Computed values

PBEsol predicts that CaCuF6 [R-3] has a volume of 12.9 Å³ per atom.
PET-OMat-S+D3(BJ) (machine-learned potential) predicts that CF4 phase II has a volume of 13.8 Å³ per atom. Measurements on it find a volume of 13.28 Å³/atom (diffraction).
r2SCAN gives Ag2CdGeSSe3 [Cm] a volume of 25.5 Å³ per atom.
r2SCAN gives FeSc4Zn3 [P4/mmm] a volume of 17.6 Å³ per atom.
LDA gives BaRh3Zn2 [P6/mmm] (-3.6% isotropic strain within the (0001) plane) a volume of 16.4 Å³ per atom.
r2SCAN+rVV10 gives Mn3O4Sr [Cmmm] a volume of 13.4 Å³ per atom.
PET-OMAD-S (machine-learned potential) gives ZrAl6 [C2/m] a volume of 17.3 Å³ per atom.
LDA gives Fe4Co3Ni [Pmmm] a volume of 10.6 Å³ per atom.
r2SCAN+D3(BJ) predicts that C6H11AuCl2S3 [P212121] (uniaxial strain ε = +2% along [001]) has a volume of 12.2 Å³ per atom. As measured, unstrained C6H11AuCl2S3 (P212121) has a volume of 12.50 Å³/atom (173 K, diffraction).
EAM (force field) gives FeNi3 [P4/mmm] (remark: not the ground state) a volume of 11.1 Å³ per atom. As measured, FeNi3 (Pm-3m) has a volume of 11.14 Å³/atom (diffraction).
PET-OMat-S (machine-learned potential) gives PSbTi2 [P63/mmc] (uniaxial strain ε = +2% along [11-20]) a volume of 18.3 Å³ per atom.
rVV10 gives Cu2Te [Cmcm] a volume of 20.3 Å³ per atom.
CHGNet 0.3.0 (machine-learned potential) predicts that CdO4Zn3 [P-4m2] (-0.75% isotropic strain within the (001) plane) has a volume of 13.4 Å³ per atom.
Stillinger-Weber (force field) gives Cd6S2Se5Zn [R3m] (-1.2% isotropic strain within the (0001) plane) a volume of 25.6 Å³ per atom.
r2SCAN gives Ti4Al2CN [P-31m] (at 5 GPa) a volume of 13.1 Å³ per atom.
r2SCAN gives Pt2SbY [P63/mmc] a volume of 20.3 Å³ per atom.